Computed values

When orthorhombic HRhS2 (space group Pmn21) ((010) plane strained biaxially by -1%) is calculated with rVV10, the lowest zone-center optical phonon frequency (negative if imaginary) is 95.24 cm-1.
We ran GGA-PBEsol on hexagonal Ti2Te (space group P63/mmc) and found that its lowest zone-center optical phonon frequency (negative if imaginary) is 74.76 cm-1.
When tetragonal CdZn3Se4 (space group P-4m2) is calculated with DFT-LDA, the lowest zone-center optical phonon frequency (negative if imaginary) is 43.19 cm-1.
When orthorhombic Y2RhAgAl4 (space group Amm2) is calculated with PET-OMAD-S (machine-learned potential), the E_form is -0.63 eV atom⁻¹.
When Al3AsSb2 (space group P3m1) (at 0.5 GPa) is calculated with DFT-LDA, the calculated lowest direct band-gap energy E_dir is 0.408 eV.
When orthorhombic CaAuIn2 (space group Cmcm) is calculated with HSE, the E_form is -0.58 eV atom⁻¹.
When rhombohedral TiMoC2 (space group R3m) is calculated with r2SCAN+SOC, the E_form is -0.64 eV atom⁻¹.
We ran PET-OMAD-S (machine-learned potential) on tetragonal CdMg4SSe4 (space group I-4m2) and found that its lowest zone-center optical phonon frequency (negative if imaginary) is 35.46 cm-1.
When orthorhombic W2Co3Al (space group Cmmm) is calculated with GGA-PBEsol, the lowest zone-center optical phonon frequency (negative if imaginary) is 69.68 cm-1.
When rhombohedral KClF6 (space group R-3) is calculated with PET-MAD-S 1.6 (machine-learned potential), the E_form is -1.29 eV atom⁻¹.
We ran r2SCAN+D3(BJ)-ATM on monoclinic Ba2CaTaS6 (space group C2/m) and found that its E_form is -1.88 eV atom⁻¹.
We ran DFT-LDA on Cu2Sb (space group Fm-3m) and found that its near-Fermi-level density of states (DOS, window half-width ≈ 0.2 eV) is 0.345 states/eV per atom and its average Fermi velocity is 9.655 10⁵ m/s.
We ran GGA-PBEsol on Lu2Ga (space group I4/mmm) and found that its Debye characteristic temperature from elastic data is 245.1 K.
We ran HSE on rhombohedral GaCuOS (space group R-3m) and found that its calculated bandgap is 0.00 eV.
We ran PET-OMAD-S (machine-learned potential) on tetragonal In2GaP3 (space group I-4m2) ((001) plane strained biaxially by -0.75%) and found that its average lattice thermal conductivity at 300 K is 35.72 W/mK, its κL perpendicular to c at 300 K is 39.36 W/mK and its lattice thermal conductivity (κxx + κyy + κzz)/3 at 300 K with one isotope per element is 36.47 W/mK.
We ran r²SCAN on Ni5Cu (space group P4/mmm) and found that its V/N is 10.7 Å³/atom.
When cubic Ba4Zr3PbO12 (space group Im-3m) (-1.6% uniaxial strain parallel to [111]) is calculated with r²SCAN (remark: without LO-TO splitting), the highest phonon wavenumber at q = 0 (without LO–TO splitting) is 769 cm-1.
When cubic Cs2HfCl6 (space group Fm-3m) is calculated with HSE, the calculated bandgap is 5.64 eV. In the lab, Cs2HfCl6 (Fm-3m) shows an optical gap of 5.6 eV (powder, photoluminescence excitation maximum of the intrinsic 375 nm emission).
When KTlS (space group P3m1) is calculated with HSE, the bulk modulus B0 is 15 GPa.
We ran GGA-PBEsol on monoclinic LaYTl2Te2S2 (space group P2/m) and found that its transverse acoustic velocity vT in polycrystalline form is 1.829 km s⁻¹ and its Debye characteristic temperature from elastic data is 191.9 K.
We ran GGA-PBEsol on cubic MnZrF6 ((001) plane strained biaxially by +1%) (remark: without LO-TO splitting) and found that its highest phonon wavenumber at q = 0 (without LO–TO splitting) is 617 cm-1.
We ran GGA-PBEsol on 33R-SiC (+1% biaxial (11-20) strain at constant perpendicular cell length) and found that its static relative permittivity is 10.7. As measured, unstrained SiC (α, P63mc) has a static permittivity of 9.7 (static (0 Hz)).
When BaCaGe4Se10 (space group P1) is calculated with GGA-PBEsol, the bulk modulus B0 is 30 GPa.
When orthorhombic NiSbO2 (space group C2221) is calculated with r²SCAN, the E_form is -0.95 eV atom⁻¹.